Calculated properties

DFT-LDA predicts that Au2AgCoIn2 [C2] (remark: not the ground state) has a mean density of states in a window of roughly ±0.2 eV centred on E_F of 0.581 states/eV per atom and a maximum local spin moment of 0.000 μ_B.
SevenNet-l3i5 (machine-learned potential) gives ordered Mg0.2Cd0.2Zn0.6O [Imm2] a lowest zone-center optical phonon frequency (negative if imaginary) of 62.05 cm-1.
GGA-PBEsol gives CaMg2P2 [P-3m1] a static relative permittivity of 14.8.
HSE12s predicts that BaSrMg [Imma] has a calculated E_g of 0.00 eV.
rev-vdW-DF2 predicts that CaV2O6 [C2/m] (-1% uniaxial strain along [001]) has an E_strained − E_unstrained of 0.282 meV per atom and an applied uniaxial stress (σ > 0 for tension) of -0.716 GPa.
vdW-DF2 gives MgZr2N [R3m] a calculated E_g of 0.00 eV.
r²SCAN gives BaCu3O4 [Cmmm] (+1.5% uniaxial strain parallel to [001]) a volume of 15.1 Å³/atom. In the lab, unstrained BaCu3O4 (Cmmm) shows a volume of 14.97 Å³/atom (diffraction).
GGA-PBEsol predicts that ordered Na2Se0.5S0.5 [Pmmn] (periodic 2/2 multilayer) has a volume of 24.2 Å³/atom.
GGA-PBEsol gives Ti4TaAg3Al2 [P4mm] a C33 of 182.8 GPa, a C44 of 91.75 GPa, a polycrystalline Poisson's ratio ν (Hill average) of 0.322, an isotropic aggregate V_P of 5.179 km/s, a polycrystalline transverse sound velocity of 2.656 km/s and an elastic-constant Debye temperature T_D of 350.2 K.
HSE predicts that SrAg2PbS4 [I-42m] (+0.75% uniaxial strain along [100]) has a calculated E_g of 0.00 eV.
HSE12 predicts that LaYGaIn [F-43m] has a bulk modulus K of 58 GPa.
GGA-PBEsol predicts that Ti2B [R-3m] has a lowest zone-center optical phonon frequency (negative if imaginary) of 258.6 cm-1.
GGA-PBEsol predicts that MnFe2Al3 [P4/mmm] has a mean density of states in a window of roughly ±0.4 eV centred on E_F of 0.988 states/eV per atom, a spin polarization near E_F of -53.09 % and a maximum local spin moment of 2.156 μ_B.
r2SCAN+D3(BJ) predicts that MgTe (magnesium telluride) [Cm] has a calculated E_g of 3.12 eV. Measurements on MgTe (F-43m) find a band gap of 3.5 eV (quoted in the Experimental column of Table 1).
r²SCAN predicts that TaNbAsSb [Pc] has a lowest zone-center optical phonon frequency (negative if imaginary) of 84.78 cm-1.
PBEsol+D3(BJ) predicts that ZnCdSn3O8 [Cm] (+1.5% uniaxial strain parallel to [010]) has an E_strained − E_unstrained of 2.024 meV per atom and an applied uniaxial stress (σ > 0 for tension) of 3.329 GPa.
DFT-LDA gives zinc-blende ZnO a volume of 11.5 Å³/atom. Experimentally, ZnO (P63mc) has a volume of 11.90 Å³/atom (293 K, diffraction).
r²SCAN gives Fe3Sn2Pb [P-6m2] a volume of 19.2 Å³/atom.
r2SCAN+rVV10 predicts that ordered Sn0.25Si0.75 [Pmmn] has a volume of 23.2 Å³/atom.
r2SCAN+rVV10 gives La2TeSeHF [Imm2] an orientationally averaged effective hole mass (harmonic average) of 0.788 m_0 and a ΔH_mix relative to La2TeSeH2 (P-6m2) and La2TeSeF2 (P-6m2) of 4.537 meV per atom.
PET-OMat-S+D3(BJ) (machine-learned potential) predicts that AlN (aluminum nitride) [P4_2/mnm] (P = 12 GPa) has a volume of 10.2 Å³/atom. Experimentally, AlN (P63mc) at ambient pressure has a volume of 10.43 Å³/atom (diffraction).
HSE predicts that ordered Na0.5Li0.5BeSb [P-3m1] has a calculated E_g of 1.38 eV.
HSE predicts that Mn2InC2 [Cmmm] (remark: not the ground state; doubtful) has a volume of 13.2 Å³/atom.
GGA-PBEsol gives Ga2AlNP2 [Imm2] a lowest zone-center optical phonon frequency (negative if imaginary) of 89.45 cm-1.